* (110) Hf4MoPd surface (P4/mmm), 7.0 Å thick film: DFT-PBEsol theoretical energy band gap 0.00 eV
* O2PdRb2 (Immm), F_O center, substituted fraction x = 1/14: DFT-PBEsol ΔE_sub -0.42 eV
* ClFr2H (R-3m): DFT-PBEsol theoretical max. energy gap near E_F 2.603 eV, theoretical energy separation between the highest filled and lowest empty states 2.603 eV
* (001) GeHfV surface (P4/nmm), 21.6 Å thick film: DFT-r2SCAN electron work function 2.80 eV
* (10-10) La2PtSe surface (R-3m), 12.0 Å thick film: DFT-HSE06 electron work function 3.19 eV
* ScGaAlN3 (Cmc21): LAK theoretical max. energy gap near E_F 3.580 eV, theoretical energy separation between the highest filled and lowest empty states 3.580 eV
* Ga5Al2Sb7 (P1): r2SCAN-L theoretical max. energy gap near E_F 0.753 eV, theoretical energy separation between the highest filled and lowest empty states 0.753 eV
* InPt2Y2 (P4/mbm): r2SCAN+SOC (remark: doubtful) electronic DOS in a window of about ±0.2 eV centered on the Fermi energy 0.514 states/eV per atom
* (111) EuPd3 surface (Pm-3m), 4.7 Å thick film: DFT-r2SCAN theoretical energy band gap 0.00 eV
* Al2MnRe3 (Amm2): SOGGA average volume per atom 13.4 A^3/atom
* (11-20) F6KRh surface (R-3m), 7.5 Å thick film: DFT-r2SCAN conduction band minimum below the vacuum level 7.96 eV
* FePTa4 (P4/mcc), Zn_Fe center, substituted fraction x = 1/4: MS-PBEl (remark: doubtful: it includes the strain energy of another functional's geometry) ΔE_sub 0.52 eV
* Rh8Cu (I4/mmm), (110) surface, 16.9 Å film: DFT-r2SCAN electron work function 5.13 eV
* AgBCdHgSe4 (I-4): DFT-PBEsol (remark: doubtful: the gap is so narrow that the bands may be crossed or inverted) theoretical energy band gap 0.05 eV
* F6LiPdRb (P312): DFT-PBEsol G_VRH 11.98 GPa, modulus of elasticity (Hill average) 31.27 GPa, single-crystal elastic constant C11 42.82 GPa, single-crystal elastic constant C12 18.27 GPa, single-crystal elastic constant C13 18.43 GPa
* (100) FePPd surface (P4/nmm), 7.2 Å thick film: r2SCAN+rVV10 (remark: doubtful) spin polarisation near the Fermi level -34.52 %
* CaNiAsN (P4/nmm), (100) surface, 5.5 Å film: BEEF-vdW electron work function 3.45 eV
* In2N4ScY (I-4m2): DFT-r2SCAN formation energy per atom -0.99 eV atom⁻¹
* (11-20) CaLaPTe surface (R3m), 6.5 Å thick film: HSE12 theoretical smallest direct gap 1.411 eV
* Br6CdMn2 (P-31m), nanosheet, 2-layer: r2SCAN+rVV10 (remark: doubtful) directionally averaged hole effective mass (harmonic mean) 0.994 m_0
* weissbergite (S2SbTl): DFT-r2SCAN average volume per atom 27.9 A^3/atom; vs lab value: volume = 26.66 Å³/atom (diffraction)
* Rh2Sn2Sr (Cmme), Bi_Sn center (5-fold site), substituted fraction x = 1/12: DFT-PBEsol electronic DOS in a window of about ±0.4 eV centered on the Fermi energy 0.597 states/eV per atom
* Sn4Te3Se (Pm-3m): DFT-PBEsol formation energy per atom -0.31 eV atom⁻¹
* HfMgN2 (R-3m): GLLB-SC theoretical energy band gap 2.74 eV
* AlTi5Zn4 (P4/mmm): PET-OMat-S (machine-learned potential) single-crystal elastic constant C44 93.78 GPa, Poisson's ratio (Voigt–Reuss–Hill average) 0.307
* (110) IS2SbSr surface (P21/m), 8.4 Å thick film: DFT-HSE06 mean distance to the closest neighbouring atom 2.697 angstrom, film thickness measured between the outermost atomic centers 7.159 angstrom, minimum distance between any two atoms 2.368 angstrom
* MoN6W5 (P3m1), Ta_W center (site 5 of 5), substituted fraction x = 1/20: SG4 (remark: doubtful: it includes the strain energy of another functional's geometry) ΔE_sub -1.02 eV
* (100) AlAs2B2P surface (Imm2), 5.3 Å thick film: PET-OMat-S+D3(BJ) (machine-learned potential) specific surface energy 1.34 J/m^2
* Se5Te3VW3 (Pm): r2SCAN+D3(BJ) electronic DOS in a window of about ±0.4 eV centered on the Fermi energy 0.376 states/eV per atom
* AsS2Sb2 (C2/m), nanosheet, 3-layer: HSE06+D3 mean distance to the closest neighbouring atom 2.443 angstrom, thickness t measured between outermost atomic centres 13.62 angstrom, average interlayer distance d 5.404 angstrom
* TaCo5 (Cmmm): DFT-PBEsol longitudinal sound velocity v_l (polycrystalline) 5.870 km/s, transverse acoustic velocity v_T in polycrystalline form 3.158 km/s, Θ_D (elastic) 468.2 K
* Gd2CoAl4Ge2 (I4/mmm), (101) surface, 8.0 Å film: DFT-PBEsol total magnetic moment per atom 1.62 Bohr magnetons per atom